Calculated properties

We ran r2SCAN on MnSi2 (Cmce) and found that its V/N is 13.0 Å3/atom. We ran r2SCAN on Co6 Mg1 P4 (P-6m2) and found that its V/N is 11.2 Å3/atom. When it is measured, the volume is 11.62 Å³/atom (diffraction). We ran r2SCAN+U on Fe1 Mn2 O6 Ru1 (R3) and found that its V/N is 10.7 Å3/atom. We ran PBEsol on Co1 Cu1 Ni1 (P-3m1) and found that its V/N is 10.7 Å3/atom.